Simulation summary

Formula	Symmetry	Case	Method	Remark	Result	lab value
rhombohedral MgMn$_{2}$F$_{6}$ (0001)	R-3	slab thickness = 5.1 Å	HSE12	-	max. atomic spin moment m$_{s}$ 4.486 μ_B	-
rhombohedral VIn$_{3}$O$_{6}$	R3	-	r2SCAN	-	max. atomic spin moment m$_{s}$ 1.840 μ_B; median optical transition energy 6.991 eV; mixing energy relative to In$_{2}$O$_{3}$ and V$_{2}$O$_{3}$ in the R-3c structure 37.20 meV/atom	-
cubic Co$_{2}$GaGe (110)	Fm-3m	slab thickness = 4.0 Å	HSE12s	doubtful	max. atomic spin moment m$_{s}$ 1.923 μ_B	-
K$_{2}$NiO$_{2}$	-	(110) thin film, roughly 11 angstroms thick	rev-vdW-DF2+U	-	max. atomic spin moment m$_{s}$ 1.501 μ_B	-
triclinic K$_{3}$ReC$_{4}$N$_{4}$O$_{2}$	P-1	neutral vacant O site, cell size N$_{atoms}$ = 28	DD-r2SCANH	doubtful: the result may have an error that comes from the set-up or the analysis	max. atomic spin moment m$_{s}$ 0.548 μ_B	-
monoclinic Tl$_{2}$ReCl$_{2}$Br$_{4}$ (110)	C2/m	slab thickness = 11.5 Å	HSE06	not the ground state	max. atomic spin moment m$_{s}$ 2.096 μ_B	-
Rb2RuI6	Fm-3m	(111) surface, 19.1 Å film	HISS	-	max. atomic spin moment m$_{s}$ 1.887 μ_B	-
Bi2O2Se	I4/mmm	Cd substituting for Bi, 1 in 10	r2SCAN+D4	-	max. atomic spin moment m$_{s}$ 0.192 μ_B	-
15R-ZnS	R3m	Nb substituting for Zn (site 4 of 5), 6.67% Nb	r2SCAN	doubtful: two programs disagree under PBEsol	max. atomic spin moment m$_{s}$ 1.853 μ_B	-
orthorhombic SiO$_{2}$ (silica)	Ibam	Re replacing Si (site 1 of 2), 1 out of 12	PBEsol	doubtful: two programs disagree under PBEsol	max. atomic spin moment m$_{s}$ 0.491 μ_B	-
Mn2GeI6	P-31m	sheet, 1 layer	LDA (VWN)	not the ground state	max. atomic spin moment m$_{s}$ 4.430 μ_B	-
mullite-type Bi$_{2}$Fe$_{4}$O$_{9}$	-	P replacing O (site 1 of 4), 1 out of 18	HSE06	not the ground state	max. atomic spin moment m$_{s}$ 4.247 μ_B	-
cubic BaNbO$_{3}$	-	Mo replacing Nb, 1 out of 8	HISS	-	max. atomic spin moment m$_{s}$ 1.807 μ_B	-
cubic CrAl	Fd-3m	-	PBEsol+SOC	-	max. atomic spin moment m$_{s}$ 1.881 μ_B; magnitude of the largest atomic orbital magnetic moment 0.008 μ_B	-
monoclinic LiCrGe$_{2}$O$_{6}$ (001)	C2/c	slab thickness = 5.1 Å	HSE06	-	max. atomic spin moment m$_{s}$ 2.489 μ_B	-
rhombohedral Sr$_{3}$NiIrO$_{6}$	R-3c	-	AK13	-	max. atomic spin moment m$_{s}$ 1.598 μ_B	ordered moment = 1.5 μB (rhombohedral chain structure (K4CdCl6-type), for Ni, 2 K, neutron powder diffraction)